Computed values

We ran DFT-PBEsol on V2O3 (Ia-3) and found that its D(E) averaged from about 0.4 eV below to about 0.4 eV above EF is 0.702 states/eV per atom, its spin polarization near EF is 94.98 % and its largest atomic spin magnetic moment is 1.939 Bohr magnetons. Experimentally, it has an ordered moment of 0.4 μB (cubic bixbyite, for V, 4 K, neutron powder diffraction).
When ordered In₀.₅Ga₂.₅N₂As (Cm) is calculated with DFT-PBEsol (remark: doubtful), the D(E) averaged from about 0.4 eV below to about 0.4 eV above EF is 0.049 states/eV per atom.